DFT (LDA) gives metacinnabar (HgS) an atomic volume of 24.8 Å^3/atom. Experiment gives HgS (F-43m) a volume of 25.05 Å³/atom (diffraction). DFT-PBE gives a Sn-on-Zr substitution in ZrHg3 in Pm-3m (1/8 substitution) a near-Fermi-level density of states (DOS, window half-width ≈ 0.4 eV) of 0.623 states/eV per atom. AM05 predicts that La2BiAlO6 in R-3 has a formation energy from the elements of -2.69 eV per atom. DFT-PBEsol gives Mg6CdHgF16 in C2/m an energy relative to the composition-weighted average of Mg3CdF8 and Mg3HgF8 in their P2/m forms of 0.746 meV atom⁻¹. r²SCAN+rVV10+SOC predicts that a Se-on-Te substitution in SnSiTe in P4/nmm (1/8 substitution) has a near-Fermi-level density of states (DOS, window half-width ≈ 0.4 eV) of 0.367 states/eV per atom. SCAN predicts that a neutral vacant Li site (site 1 of 2) in LiO in P-62m (36-atom cell, Li-rich growth conditions) (remark: doubtful: it includes the strain energy of another functional's geometry) has a formation enthalpy of 3.89 eV. DFT (r2SCAN) predicts that a zinc blende AlP(110) slab (thickness t = 7.7 Å) has a surface energy γ of 1.03 J/m^2. PET-MAD-S 1.6 (machine-learned potential) gives KRbMg4As2S2 in C222 a formation energy from the elements of -1.00 eV per atom. DFT (r2SCAN) gives a Sn-on-Ga substitution in beta-HGaO2 in Pmn2_1 (1/8 substitution) a lattice parameter a of 3.028 Å, a unit cell dimension b of 4.409 Å, a lattice constant c of 4.997 Å, a mean dopant-site bond length (CN = 6) of 2.166 Å and a relative change in volume per atom of 5.639 %. PBE+D3(BJ) predicts that a free-standing 2D crystal of 3R-WS2 in R3m (thickness 1 layer) has a computed minimum direct band gap of 1.927 eV. In the lab, bulk WS2 (3R, R3m) shows a smallest direct gap of 2.06 eV (77 K, A exciton transition energy, exciton binding not added). DFT-PBEsol gives NaCl-type CdSe (remark: doubtful) a near-Fermi-level density of states (DOS, window half-width ≈ 0.4 eV) of 0.183 states/eV per atom. DFT (r2SCAN) gives the (010) surface of Ta2O5 in Cmmm (13.1 Å film) an IP of 5.89 eV. DFT (LDA) predicts that a PbGeCSi(11-20) slab in P3m1 (thickness t = 3.8 Å) has an EA of 4.12 eV. DFT (r2SCAN) predicts that a neutral In-on-Sb antisite (next to 3 Ga and 1 In) in In3Ga2As3Sb2 in Cm (30-atom cell) has a computed energy of the lowest unoccupied state relative to the highest occupied state of 0.000 eV. hybrid DFT (HSE06) gives a Sr2NF(11-20) slab in R-3m (thickness t = 7.6 Å) a computed minimum direct band gap of 1.225 eV. DFT-PBEsol predicts that a free-standing 2D crystal of In2GaSb3Te9 (remark: doubtful: the cell and its end members may not have kept one structure) has a ΔE_mix vs. isostructural 2D InSbTe3 and 2D GaSbTe3 of 0.548 meV atom⁻¹. HSE06@PBE predicts that a β-NaFeO2-type MgSiN2(100) slab (thickness t = 13.2 Å) has a computed minimum direct band gap of 3.652 eV. In experiments on MgSiN2 (Pna21), the smallest direct gap is 6.35 eV (film, optical transmittance). DFT-PBE predicts that a TiW4(100) slab in C2/m (thickness t = 6.4 Å) has a work function of 4.38 eV. DFT (r2SCAN) predicts that a neutral vacant Be site in beta-BeO (cell size N_atoms = 32) has a computed widest DOS gap near the Fermi level E_F of 7.409 eV and a computed energy of the lowest unoccupied state relative to the highest occupied state of 0.000 eV. When undoped BeO (wurtzite, P63mc) is measured, the band gap is 10.6 eV. AM05 predicts that PdPtSTe in Pmm2 (remark: doubtful: it includes the strain energy of another functional's geometry) has a formation energy from the elements of -0.19 eV per atom. DFT-PBEsol predicts that a neutral native Si interstitial in SiGe in R-3m (cell size N_atoms = 64) has a largest host-atom relaxation distance of 0.112 Å. PBE+D3(BJ) gives NbOSe in P63mc a softest optical mode frequency at q = 0 (negative if unstable) of -505.1 cm-1. DFT-PBEsol predicts that ScNbSi4 in I4/mmm has a lattice parameter a of 5.094 Å and a lattice constant c of 7.909 Å. DFT (r2SCAN) gives a GeSiO4(010) slab in Cmmm (thickness t = 12.3 Å) an EA of 5.25 eV.